First-principles data

- monoclinic Rb2CaThO4 (No. 10): DD-r2SCANH+SOC calculated band gap 5.86 eV
- monoclinic MgAgAl4 (No. 12): vdW-DF calculated band gap 0.00 eV
- orthorhombic BaCaBi2O4I2 (No. 38): GGA-PBEsol calculated band gap 2.81 eV
- cubic Hf3Ge (No. 221): HSE calculated band gap 0.00 eV; vs experimental value: Hf3Ge (P42/n): band gap = 0 eV (metallic, no gap)
- orthorhombic Sr2Al3Ge (No. 25): HSE calculated band gap 0.00 eV
- MnReIr10 (C2/m): optPBE-vdW calculated band gap 0.00 eV
- AsSBr (P-1), at 6 GPa: DFT-LDA calculated band gap 1.05 eV; vs experimental value: AsSBr (phase not stated) at ambient pressure: optical gap = 2.67 eV (absorption edge)
- tetragonal Co2AlGe (No. 123): HSE calculated band gap 0.00 eV
- InSbO3 (R3m): HSE calculated band gap 4.20 eV
- orthorhombic Cd2Mg3S3Se2 (No. 44): evGW0@PBEsol calculated band gap 3.07 eV
- Na2SrPbCl6 (R3): GGA-PBEsol calculated band gap 4.30 eV
- monoclinic Nb2AsP (No. 8): r²SCAN calculated band gap 0.00 eV
- tetragonal TbAgTe2 (No. 113): HSEsol (remark: doubtful: the cells may be in different spin or electronic states, so their differences needn't come from the stated change) calculated band gap 1.50 eV
- hexagonal WSi2, +1% isotropic strain within the (10-10) plane: r²SCAN calculated band gap 0.15 eV; vs experimental value: WSi2 (hexagonal, P6222): band gap = 0.4 eV (film, from temperature dependence of resistivity, resistivity versus temperature)
- Cu3Sn4 (C2/m), on the lattice of Au3Sn4: r²SCAN calculated band gap 0.00 eV
- cubic CSe (No. 198): HISS calculated band gap 2.79 eV
- AuRh3 (P-6m2), on the lattice of IrRh3: HSE calculated band gap 0.00 eV
- rhombohedral InGa4P2As3 (No. 160), 4 GPa: HSE calculated band gap 1.72 eV
- PdCoO2 delafossite, +3.6% [11-20]/[1-100] shear strain: HSE calculated band gap 0.00 eV; vs experimental value: unstrained PdCoO2 (delafossite, R-3m): band gap = 0 eV (metallic, no gap)
- weberite-type La3TaO7 (No. 63): SCAN+rVV10 calculated band gap 3.94 eV; vs experimental value: band gap = 4.6 eV (orthorhombic weberite)
- trigonal Zr3Se4Te2 (No. 156): HSE06+D3(BJ) calculated band gap 0.00 eV
- rhombohedral MgCN2 (No. 166), +0.75% [11-20]/[1-100] shear strain: GW (G0W0@r2SCAN) calculated band gap 6.53 eV
- monoclinic BaSr3Mg2P4 (No. 8): HSE calculated band gap 1.92 eV
- cubic BaLa2O4 (No. 227): HSE calculated band gap 4.86 eV
- 2H-YCuO2 (P63/mmc), at 5 GPa: r²SCAN calculated band gap 3.01 eV; vs experimental value: YCuO2 (phase not stated) at ambient pressure: optical gap = 3.5 eV
- Be2Hg2STe3 (Pmm2), -2% biaxial strain in the (001) plane: evGW0@r2SCAN calculated band gap 1.04 eV
- MgMn3Se3Te (P3m1): GGA-PBEsol (remark: not the ground state) calculated band gap 0.00 eV
- monoclinic AuTe2S (No. 8): HISS calculated band gap 0.00 eV
- cubic MgHfNiZn (No. 216), in the MgHfPtZn lattice: r²SCAN calculated band gap 0.00 eV
- trigonal Sr2SCl2 (No. 164): HSE06+D3(BJ) calculated band gap 4.87 eV
- RuCuAl (I4mm): PBEsol+DMFT calculated band gap 0.00 eV
- monoclinic Sn3GeSe8 (No. 5): HSE calculated band gap 2.10 eV